DFT results

When orthorhombic Ba2SiO4 in Pnma is calculated with HSE, the a-axis length is 7.497 Å, the b-axis length is 5.810 Å and the c-axis lattice parameter is 10.294 Å. Experiment gives it a = 7.507, b = 5.811, c = 10.22 Å (powder XRD, on the paper's own axes).